Task: estimate the optB88-vdW result for the (001) Li$_{3}$Ba$_{2}$NbN$_{4}$ surface [No. 15] (9.6 Å film) (remark: doubtful: it includes the strain energy of another functional's geometry).
Answer: surface energy γ 1.09 J/m²

Q: What does PBEsol+DMFT give for ZrMoGe [Pnma]?
A: The calculated E$_{gap}$ is 0.00 eV.

Q: What does DFT (LDA) give for the (11-20) Cs$_{2}$Rb$_{2}$HgBi$_{2}$ surface [No. 166] (15.9 Å film)?
A: The ionization potential is 2.91 eV.

Task: estimate the SCAN result for Al$_{3}$InGa$_{2}$Te$_{6}$ [No. 8].
Answer: calculated E$_{gap}$ 0.00 eV

Task: estimate the DFT-PBEsol result for Sn-site In in cubic niobium-tin (1 in 8).
Answer: substitutional energy 0.90 eV

Task: estimate the optB88-vdW result for a neutral vacancy on the C sublattice (site 1 of 3) in ordered Ge$_{0.5}$SiSn$_{0.5}$C [No. 1] (24-atom cell, from the pure elements) (remark: doubtful: it includes the strain energy of another functional's geometry).
Answer: defect formation enthalpy ΔH$_{f}$ -1.06 eV

Q: What does PET-OMat-S (machine-learned potential) give for a neutral vacancy on the Zr sublattice in ZrNi$_{4}$Ag [No. 216] (24-atom cell, from the pure elements)?
A: The defect formation enthalpy ΔH$_{f}$ is 4.68 eV.

Task: estimate the DFT (LDA) result for the (100) V$_{3}$B$_{2}$ surface [No. 127] (11.4 Å film).
Answer: electronic density of states near the Fermi level (within about 0.2 eV) 0.636 states/eV per atom

Task: estimate the DFT-PBEsol result for SrZrO3 [C2/c].
Answer: volume 15.3 Å3/atom
Experiment gives SrZrO3 (Pnma) a volume of 13.79 Å³/atom (diffraction).

Task: estimate the DFT-HSE06 result for a neutral vacancy on the Ga sublattice (site 2 of 7) in Ga$_{7}$P$_{3}$AsSb$_{3}$ [No. 1] (42-atom cell).
Answer: calculated HOMO-LUMO gap 0.000 eV and maximum site-projected spin moment 0.079 μB

Q: What does LAK give for the (10-10) ordered Pb$_{2}$CdSe$_{2.5}$Te$_{0.5}$ surface [No. 164] (7.4 Å film)?
A: The electron affinity χ is 3.76 eV.

Q: What does HSE03 give for a (001)-oriented film of VPd (about 12 Å thick, with Ni for the outermost Pd)?
A: The calculated E$_{gap}$ is 0.00 eV.

Q: What does DFT-r2SCAN give for Mg$_{2}$PdAu$_{6}$ [No. 12]?
A: The electronic density of states near the Fermi level (within about 0.2 eV) is 0.270 states/eV per atom.

Q: What does DFT-r2SCAN give for a neutral Ga vacancy (12-fold site) in SrZn3Ga9 [P-1] (26-atom cell) (remark: doubtful: a label or description may not fit the structure that was computed)?
A: The electronic density of states near the Fermi level (within about 0.4 eV) is 0.341 states/eV per atom.

Task: estimate the DFT-r2SCAN result for the (110) Mn$_{5}$Fe$_{2}$Ni$_{3}$ surface [No. 123] (6.0 Å film).
Answer: surface energy γ 2.15 J/m²

Q: What does DFT-r2SCAN give for Zr$_{3}$W$_{3}$N$_{4}$ [No. 5]?
A: The electronic density of states near the Fermi level (within about 0.4 eV) is 0.432 states/eV per atom.

Q: What does DFT-r2SCAN give for Y substituting for Ba in BaCu [R-3m] (1 in 14)?
A: The electronic density of states near the Fermi level (within about 0.4 eV) is 0.783 states/eV per atom.

Task: estimate the DFT-HSE06 result for the (110) chalcopyrite CdSiSb$_{2}$ surface (9.0 Å film).
Answer: surface energy γ 0.49 J/m²

Task: estimate the BEEF-vdW result for Bi substituting for Zr in ZrTe5 [Cmcm] (1 in 6) (remark: doubtful).
Answer: substitutional energy 3.32 eV

Task: estimate the DFT-HSE06 result for cubic lithium sulfide.
Answer: calculated E$_{gap}$ 4.32 eV

Q: What does HSE12s give for the (010) In$_{3}$GaNAs$_{3}$ surface [No. 8] (6.0 Å film) (remark: doubtful: it includes the strain energy of another functional's geometry)?
A: The surface energy γ is 0.54 J/m².

Q: What does DFT-r2SCAN give for the (11-20) SrBeSbH surface [No. 156] (16.8 Å film)?
A: The ionization potential is 4.35 eV.

Task: estimate the SOGGA result for TaRh [Pmma].
Answer: electronic density of states near the Fermi level (within about 0.4 eV) 0.828 states/eV per atom

Task: estimate the DFT-HSE06 result for the (110) surface of HfTi3C2N2 [P4mm] (10.9 Å film) (remark: doubtful: it includes the strain energy of another functional's geometry).
Answer: surface energy γ 1.35 J/m²

Task: estimate the r2SCAN+rVV10 result for neutral antisite Cr on the Sc sublattice in ScWCr$_{4}$ [No. 216] (24-atom cell, from the pure elements).
Answer: defect formation enthalpy ΔH$_{f}$ 0.97 eV

Task: estimate the SevenNet-l3i5 (machine-learned potential) result for Ca$_{3}$InN$_{3}$ [No. 63].
Answer: ΔH$_{f}$ -0.62 eV per atom

Task: estimate the r2SCAN+rVV10 result for the (10-10) MgPb$_{3}$S$_{2}$Se$_{2}$ surface [No. 166] (5.9 Å film) (remark: doubtful: it includes the strain energy of another functional's geometry).
Answer: surface energy γ 0.58 J/m²

Q: What does DFT-PBEsol give for a neutral vacancy on the Ni sublattice in SrNi$_{2}$As$_{2}$O$_{8}$ [No. 148] (52-atom cell)?
A: The net magnetic moment of the simulation cell (spin only) is 12.02 μB and the maximum site-projected spin moment is 1.499 μB.

Task: estimate the DFT-PBEsol result for LiIn$_{2}$Se$_{3}$I [No. 1].
Answer: lattice parameter along the a axis 4.116 Å, unit-cell edge length b 7.197 Å, lattice constant c 7.354 Å, mass density 4.840 g cm⁻³, nearest-neighbor distance averaged over all atoms 2.583 Å and average distance between Li and its 4 nearest neighbours 2.578 Å

Task: estimate the DFT-PBEsol result for Sc4TaS2 [Cmcm].
Answer: volume 19.5 Å3/atom

Task: estimate the DFT-HSE06 result for KHS (potassium hydrosulfide) [No. 160].
Answer: calculated E$_{gap}$ 4.35 eV

Task: estimate the DFT-HSE06 result for Hf$_{2}$TiSiGe [No. 8].
Answer: electronic density of states near the Fermi level (within about 0.4 eV) 0.432 states/eV per atom and energy of mixing ΔE$_{mix}$ (reference states: Hf$_{2}$TiSi$_{2}$ and Hf$_{2}$TiGe$_{2}$, both in space group C2/m) 0.792 meV atom⁻¹